| crystal | space group | system | method | result | experimental value |
|---|---|---|---|---|---|
| Ga1 In1 O4 Zn1 | #160 | -2% biaxial strain in the (11-20) plane | PBEsol | computed minimum direct energy gap 1.252 eV | unstrained Ga1 In1 O4 Zn1 (R-3m): band gap 3.27 eV (powder, optical gap) |
| C1 Ga1 Zr2 | #160 | - | PBEsol | heat of formation -0.78 eV atom⁻¹ | - |
| C3 Si2 | #119 | at 5 GPa | DD-r2SCANH | computed minimum direct energy gap 2.818 eV | - |
| Pb2 S3 Se1 | #42 | - | PET-MAD-S 1.6 (machine-learned potential) | Debye temperature ΘD from the average sound velocity 216.4 K | - |